Volume, by material and method

monoclinic SF6: calculated: r2SCAN+rVV10 11.74 Å³/atom | experiment: 12.64 Å³/atom (diffraction)
Li2AgGe (R-3m): calculated: PET-OMAD-S (machine-learned potential) 14.83 Å³/atom; SevenNet-l3i5 (machine-learned potential) 15.57 Å³/atom; DFT-PBE 15.61 Å³/atom; r2SCAN+rVV10 15 Å³/atom; DFT-r2SCAN 15.2 Å³/atom | experiment: 15.20 Å³/atom (150 K, diffraction)
B2 ScZn (Pm-3m): calculated: LDA+SOC 17.33 Å³/atom; DFT (LDA) 17.23 Å³/atom; DFT-r2SCAN 18.47 Å³/atom; DFT-PBEsol 18 Å³/atom; DFT-PBE 18.82 Å³/atom; r2SCAN+rVV10 18.27 Å³/atom; DFT-HSE06 18.87 Å³/atom; PET-OMat-S (machine-learned potential) 18.87 Å³/atom | experiment: 18.80 Å³/atom (diffraction)
Li8Nd7Ge10 (Cmmm): calculated: DFT-r2SCAN 20.44 Å³/atom | experiment: 20.40 Å³/atom (200 K, diffraction)